r2SCAN gives a cadmium substitutional on aluminum (site 2 of 2) in Al2Ga3N8Sc3 (Cmm2) (1 in 4) an a-axis lattice constant of 6.552 Å, a b-axis lattice constant of 6.595 Å, a cell length c of 9.294 Å, a ⟨d⟩ from the doped site to its 4 NNs of 2.215 Å and an atomic volume change ΔΩ/Ω0 of 2.701 %. r2SCAN gives a germanium substitutional on cobalt in CoTa2 (I4/mcm) (1 in 8) an a-axis lattice constant of 6.121 Å, a cell length c of 4.969 Å, a ⟨d⟩ from the doped site to its 10 NNs of 2.644 Å and an atomic volume change ΔΩ/Ω0 of 1.461 %. r2SCAN predicts that a selenium substitutional on tellurium (site 4 of 4) in Cd5STe4 (Cm) (1 in 12) has an a-axis lattice constant of 14.99 Å, a b-axis lattice constant of 4.527 Å, a cell length c of 11.07 Å, a ⟨d⟩ from the doped site to its 4 NNs of 2.683 Å and an atomic volume change ΔΩ/Ω0 of -1.299 %. r2SCAN gives a hydrogen substitutional on oxygen (site 3 of 7) in Al2GeO9Ti2 (C2/m) (1 in 18) an a-axis lattice constant of 14.85 Å, a b-axis lattice constant of 5.473 Å, a cell length c of 8.060 Å, a ⟨d⟩ from the doped site to its 2 NNs of 1.976 Å and an atomic volume change ΔΩ/Ω0 of 9.090 %. In the lab, BaMoO4 (I41/a) shows a = 5.56 Å (powder XRD). PBEsol gives scheelite-type BaMoO4 (I41/a) an a-axis lattice constant of 5.575 Å and a cell length c of 12.63 Å. r2SCAN gives Al substituting for Mg in SrMg2Rh2 (I4/mmm) (1 in 10) an a-axis lattice constant of 4.328 Å, a cell length c of 11.08 Å, a ⟨d⟩ from the doped site to its 4 NNs of 2.488 Å and an atomic volume change ΔΩ/Ω0 of -1.143 %. r2SCAN gives Ir2Ni2Rh3 (P-1) an a-axis lattice constant of 3.713 Å, a b-axis lattice constant of 4.579 Å, a cell length c of 5.926 Å, a D_calc of 14.76 g/cm^3, a mean nearest-neighbour distance of 2.619 Å and an average distance between Ni and its 12 nearest neighbours of 2.641 Å. rVV10 gives a scandium substitutional on tantalum in MoNb2S8Ta (P-6m2) (1 in 4) an a-axis lattice constant of 3.348 Å, a cell length c of 24.64 Å, a ⟨d⟩ from the doped site to its 6 NNs of 2.550 Å and an atomic volume change ΔΩ/Ω0 of 0.802 %. r2SCAN gives Ge2Si5Sn5 (Pm) an a-axis lattice constant of 7.313 Å, a b-axis lattice constant of 4.194 Å, a cell length c of 10.35 Å and a conventional-cell β of 90.12 degrees. HSE06 gives a sulfur substitutional on oxygen (site 7 of 9) in La2O9W2 (P-1) (1 in 18) an a-axis lattice constant of 7.083 Å, a b-axis lattice constant of 7.608 Å, a cell length c of 7.269 Å, an average distance from the impurity site to its closest neighbour of 2.339 Å and an atomic volume change ΔΩ/Ω0 of 7.256 %. r2SCAN predicts that C substituting for N in Y4N3 (Pm-3m) (1 in 24) has an a-axis lattice constant of 4.908 Å, a ⟨d⟩ from the doped site to its 6 NNs of 2.460 Å and an atomic volume change ΔΩ/Ω0 of 0.517 %. r2SCAN gives a lead substitutional on silver in Ag2Au4La (I4/mmm) (12.5% Pb) an a-axis lattice constant of 7.253 Å, a cell length c of 5.465 Å, a ⟨d⟩ from the doped site to its 10 NNs of 2.976 Å and an atomic volume change ΔΩ/Ω0 of 1.566 %. r2SCAN predicts that a lead substitutional on magnesium in InMgZr2 (P4/mmm) (1 in 8) has an a-axis lattice constant of 4.441 Å, a cell length c of 4.456 Å, a ⟨d⟩ from the doped site to its 12 NNs of 3.166 Å and an atomic volume change ΔΩ/Ω0 of 0.608 %. HSE06 predicts that a cadmium substitutional on mercury (site 2 of 2) in Hg2Mo2O7 (P-1) (1 in 8) has an a-axis lattice constant of 7.057 Å, a b-axis lattice constant of 7.288 Å, a cell length c of 8.337 Å, an average distance from the impurity site to its closest neighbour of 2.119 Å and an atomic volume change ΔΩ/Ω0 of -0.941 %. r2SCAN predicts that AsNb4P3 (Pmm2) has an a-axis lattice constant of 3.357 Å, a b-axis lattice constant of 6.731 Å and a cell length c of 11.57 Å. PBEsol predicts that a silver substitutional on gold (11-fold site) in Al2Au7Mg (Fmmm) (1 in 21) has an a-axis lattice constant of 6.013 Å, a b-axis lattice constant of 6.025 Å, a cell length c of 19.45 Å, a ⟨d⟩ from the doped site to its 11 NNs of 2.874 Å and an atomic volume change ΔΩ/Ω0 of 0.028 %. r2SCAN gives an antimony substitutional on aluminum in NiAs-type AlP (1 in 18) an a-axis lattice constant of 3.602 Å, a cell length c of 5.808 Å, a ⟨d⟩ from the doped site to its 6 NNs of 2.632 Å and an atomic volume change ΔΩ/Ω0 of 2.393 %. r2SCAN predicts that an arsenic substitutional on magnesium in orthorhombic GeMgN2 (12.5% As) has an a-axis lattice constant of 5.522 Å, a b-axis lattice constant of 6.704 Å, a cell length c of 5.186 Å, a ⟨d⟩ from the doped site to its 4 NNs of 2.313 Å and an atomic volume change ΔΩ/Ω0 of 2.240 %. r2SCAN gives HfRu3Zr2 (P4/mmm) an a-axis lattice constant of 3.247 Å and a cell length c of 9.757 Å. Experimentally, CuSn (P63/mmc) has a = 4.19, c = 5.086 Å (diffraction). r2SCAN gives NiAs-type CuSn (P63/mmc) an a-axis lattice constant of 4.135 Å and a cell length c of 5.031 Å. r2SCAN gives Ni substituting for Ir (site 1 of 3) in Y2Ir4CoSi3 (P-4m2) (1 in 16) an a-axis lattice constant of 4.064 Å, a cell length c of 9.956 Å, a ⟨d⟩ from the doped site to its 4 NNs of 2.398 Å and an atomic volume change ΔΩ/Ω0 of -0.502 %. r2SCAN predicts that a gold substitutional on palladium (14-fold site) in In3Mg2Pd4 (P-3m1) (1 in 16) has an a-axis lattice constant of 4.575 Å, a cell length c of 8.735 Å, a ⟨d⟩ from the doped site to its 14 NNs of 3.086 Å and an atomic volume change ΔΩ/Ω0 of 0.789 %. r2SCAN gives a bismuth substitutional on antimony in CsSbSn (P63mc) (1 in 8) an a-axis lattice constant of 4.529 Å, a cell length c of 14.27 Å, a ⟨d⟩ from the doped site to its 3 NNs of 3.010 Å and an atomic volume change ΔΩ/Ω0 of 0.621 %. r2SCAN predicts that a nitrogen substitutional on oxygen in Ba2O6SnTi (Fm-3m) (1 in 24) has an a-axis lattice constant of 8.147 Å, a ⟨d⟩ from the doped site to its 2 NNs of 2.048 Å and an atomic volume change ΔΩ/Ω0 of 0.552 %.